Computed values

1. Pb3ZrTi2O9 in Pmm2, -1% biaxial strain in the (001) plane: DFT-r2SCAN (remark: doubtful) m_e* 1.24 m0
2. Cd₅SSe₄ in R3m, ε_biax = +2% in the (001) plane: rSCAN m_e* 0.10 m0
3. Ge₃Hf₃N₈ in P6̄: DFT (LDA) m_e* 0.33 m0
4. Ta₂LiNaO₆ in P4/mmm: DFT-PBEsol (remark: doubtful) m_e* 0.40 m0
5. CdHgZn2S4 in P3m1, at 2 GPa: r2SCAN+D3(BJ) m_e* 0.15 m0
6. LuLaMgO₄ in I4mm, at p = 9 GPa: DFT-r2SCAN m_e* 0.53 m0
7. B₂PSb in R3m: GLLB-SC m_e* 0.32 m0
8. příbramite (copper antimony diselenide) in Pnma: DFT-PBEsol (remark: doubtful) m_e* 0.25 m0
9. ZnMgO₂ in P3m1: vdW-DF-cx m_e* 0.29 m0
10. magnesium metagermanate in R32, ε_biax = -0.8% in the (112̄0) plane: DFT-r2SCAN m_e* 0.33 m0
11. SrBaNF in R3m: DFT-PBE m_e* 0.68 m0
12. zincite (zinc oxide): TPSS m_e* 0.13 m0; vs measured: electron mass 0.24 mₑ
13. Zn₂CdMgO₄ in P3m1, ε_biax = -0.75% in the (0001) plane: DFT-PBEsol m_e* 0.14 m0
14. CsKGe2Cl6 in P4/mmm: DFT-PBEsol (remark: doubtful: the result may have an error that comes from the set-up or the analysis) m_e* 0.12 m0
15. 15R-silicon carbide, ε_biax = +0.5% in the (0001) plane: DFT-r2SCAN m_e* 0.35 m0; vs measured: unstrained SiC (15R, R3m): electron mass 1 m_e
16. Sn₃TiO₈ in P2: DFT-PBEsol m_e* 0.32 m0